SiO2 [Ibam, No. 72], at 6 GPa | r2SCAN+rVV10 (remark: doubtful: it relaxed to a cell whose proportions differ from the given one's by over 8%) | volume per atom 10.7 Å3/atom; vs measured: SiO2 (P3121) at ambient pressure: volume 12.56 Å³/atom (diffraction)